DFT results

According to HSE06, monoclinic BNa₃Se₃ in No. 14 has a volume per atom of 23.6 Å³/atom. According to r2SCAN, Mg2ZrAlB8 in Pm has a volume per atom of 9.5 Å³/atom. According to r2SCAN+rVV10, tetragonal Au₃Ta in No. 139 has a volume per atom of 17.0 Å³/atom. At the r2SCAN level, hexagonal gadolinium oxide in No. 164 shows a volume per atom of 14.2 Å³/atom. In the lab, Gd2O3 (Ia-3) shows a volume of 15.70 Å³/atom (diffraction). According to r2SCAN+rVV10, monoclinic CdMgSb₂ in No. 14 has a volume per atom of 28.5 Å³/atom. According to PBEsol, tetragonal GeMoZr in No. 139 has a volume per atom of 17.3 Å³/atom. At the r2SCAN+U level, orthorhombic Mn₁₅O₃₂W in No. 69 shows a volume per atom of 9.5 Å³/atom. According to r2SCAN+rVV10, orthorhombic La₄PtSe₃ in No. 65 has a volume per atom of 28.3 Å³/atom.